First-principles data

crystal & space group & case & theory & remark & result & measured \\
\hline
Cd & Im$\bar{3}$m & - & DFT (LDA) & doubtful: it includes the strain energy of another functional's geometry & total energy relative to the hexagonal close-packed (A3) phase 87.62 meV atom⁻¹ & - \\
HfZrPdPtSi2 & Pmc21 & (010) in-plane biaxial strain of +1.6% & revTPSS & - & theoretical band-gap energy 0.00 eV & - \\
K5NaSe3 & P-62m & - & DFT-PBE & - & V/N 37.7 Å3/atom & - \\
γ-ZrH & - & at p = 3 GPa & DFT-PBE & - & length of lattice vector a 3.198 angstrom; unit cell dimension c 4.997 angstrom; mass per unit volume 5.993 g cm⁻³; average nearest-neighbor distance ⟨d$_{NN}$⟩ 2.029 angstrom; smallest first-neighbour distance of zirconium 2.029 angstrom; maximum first-shell bond length around zirconium 2.029 angstrom & ZrH (P42/mmc) at ambient pressure: a = 3.243, c = 4.948 Å (diffraction) \\
RuNi$_{2}$AgAl$_{4}$ & R$\bar{3}$m & (0001)-plane biaxial strain: +2.4% & DFT-PBE & - & V/N 14.0 Å3/atom & - \\
B4AlSb5 & Imm2 & - & PET-OMAD-S (machine-learned potential) & - & softest optical mode frequency at q = 0 (negative if unstable) 69.93 cm^-1 & - \\
rock-salt SnP & Fm$\bar{3}$m & - & DFT-PBEsol & - & V/N 21.5 Å3/atom & - \\
AlBN$_{2}$ & P$\bar{6}$m2 & at p = 6 GPa & DFT-r2SCAN & - & orientationally averaged effective hole mass (harmonic average) 1.773 m_0 & - \\